DFT results

PBEsol+SOC predicts that NbPt (Pm-3m) has a density of states within about 0.2 eV of the Fermi energy of 1.564 states/eV per atom.

LDA predicts that MoRu (R-3m) (on the lattice of MoAg) has a density of states within about 0.2 eV of the Fermi energy of 1.137 states/eV per atom and a mean carrier speed at the Fermi energy of 4.855 10⁵ m/s.

optB88-vdW gives NiAl (R-3m) a density of states within about 0.2 eV of the Fermi energy of 0.386 states/eV per atom, a mean carrier speed at the Fermi energy of 6.510 10⁵ m/s, a G_Hill of 57.12 GPa, a Young's modulus (Voigt–Reuss–Hill average) of 151.0 GPa, a single-crystal elastic constant C11 of 206.6 GPa and a single-crystal elastic constant C12 of 99.54 GPa. When NiAl (Pm-3m) is measured, the Young's modulus is 193 GPa (polycrystal, 295 K). When NiAl (B2, Pm-3m) is measured, the shear modulus is 71.5 GPa (298 K).

PBEsol+SOC gives Mg2TiCd (#123) a density of states within about 0.2 eV of the Fermi energy of 0.979 states/eV per atom and a mean carrier speed at the Fermi energy of 3.005 10⁵ m/s.

LDA predicts that Pb2Mo2NO5 (P4/mmm) has a density of states within about 0.2 eV of the Fermi energy of 0.273 states/eV per atom.

r2SCAN predicts that ordered In0.5Ga0.5As (#166) (+0.75% biaxial strain in the (11-20) plane) has a density of states within about 0.2 eV of the Fermi energy of 0.536 states/eV per atom, a mean carrier speed at the Fermi energy of 7.533 10⁵ m/s, an E(ε) − E(0) of 0.744 meV atom⁻¹ and a mean in-plane stress σ_∥ (positive = tensile) of 0.853 GPa.

r2SCAN+rVV10 predicts that Hf2ZrCo (Cmc21) (-2.4% uniaxial strain along [100]) has a density of states within about 0.2 eV of the Fermi energy of 1.103 states/eV per atom.

MS-PBEl predicts that La2PdCu (P4/mmm) has a density of states within about 0.2 eV of the Fermi energy of 0.863 states/eV per atom and a mean carrier speed at the Fermi energy of 4.459 10⁵ m/s.

PBEsol predicts that IrRu6 (#166) has a density of states within about 0.2 eV of the Fermi energy of 1.006 states/eV per atom.

r2SCAN gives Ni7Al (#139) a density of states within about 0.2 eV of the Fermi energy of 1.004 states/eV per atom, a near-E_F spin polarization of -60.41 % and a maximum spin magnetic moment on a single atom of 0.680 Bohr magnetons.

PBEsol predicts that Sc2S (P63mc) (at 1 GPa) has a density of states within about 0.2 eV of the Fermi energy of 0.861 states/eV per atom.

r2SCAN gives Hf6VSb2 (#189) a density of states within about 0.2 eV of the Fermi energy of 0.740 states/eV per atom.

r2SCAN predicts that Nb6Cr2Sn (#44) (+3% biaxial strain in the (001) plane) has a density of states within about 0.2 eV of the Fermi energy of 1.031 states/eV per atom, an E(ε) − E(0) of 23.79 meV atom⁻¹ and a mean in-plane stress σ_∥ (positive = tensile) of 7.495 GPa.

PBEsol predicts that FeNi (Pmma) (on the lattice of FePd) has a density of states within about 0.2 eV of the Fermi energy of 1.099 states/eV per atom, a mean carrier speed at the Fermi energy of 2.587 10⁵ m/s, a near-E_F spin polarization of -67.05 %, a maximum spin magnetic moment on a single atom of 2.867 Bohr magnetons, a spin-orbit-induced magnetic anisotropy energy (positive for an easy axis) of 0.092 meV atom⁻¹ and a magnetocrystalline anisotropy energy per unit volume (positive values favor an easy axis) of 1.125 MJ/m³. As measured, unstrained Fe0.5Ni0.5 (alloy, Fm-3m) has an ordered moment of 2.6 μB (for Fe, neutron diffraction and magnetometry). As measured, unstrained FeNi (L1_0, P4/mmm) has a magnetic anisotropy constant of 1.3 MJ/m³ (298 K).

PBEsol gives MgZr4InC2 (#187) a density of states within about 0.2 eV of the Fermi energy of 0.608 states/eV per atom.

r2SCAN+rVV10 gives Pd2Co3Pt2Ni (#119) (remark: doubtful: the cells may differ in a second way, such as a distortion that only some of them made, so their differences needn't come from the stated change) a density of states within about 0.2 eV of the Fermi energy of 1.013 states/eV per atom.

PBEsol gives Ag4CuIn5 (#156) a density of states within about 0.2 eV of the Fermi energy of 0.341 states/eV per atom.

HSE03+SOC predicts that Zr5WZn2 (I4/mmm) (-2% biaxial strain in the (110) plane) has a density of states within about 0.2 eV of the Fermi energy of 0.952 states/eV per atom.

TM predicts that Fe2Co4Si3Ge (#25) (+2% uniaxial strain along [001]) has a density of states within about 0.2 eV of the Fermi energy of 0.673 states/eV per atom, a near-E_F spin polarization of -15.26 % and a maximum spin magnetic moment on a single atom of 2.089 Bohr magnetons.

GFN1-xTB (tight binding) gives Ge3Si4C3 (#160) (at 3 GPa) a density of states within about 0.2 eV of the Fermi energy of 0.124 states/eV per atom.

HSE06 predicts that In2Te (#63) (at 2 GPa) has a density of states within about 0.2 eV of the Fermi energy of 0.265 states/eV per atom.

r2SCAN+rVV10 predicts that Ta4IrAg3 (Pmmm) has a density of states within about 0.2 eV of the Fermi energy of 0.691 states/eV per atom.

r2SCAN gives ordered Sn2Te2.5S0.5 (#12) a density of states within about 0.2 eV of the Fermi energy of 0.213 states/eV per atom.

HSE12s+SOC predicts that Ni5InP (P4/mmm) has a density of states within about 0.2 eV of the Fermi energy of 0.132 states/eV per atom.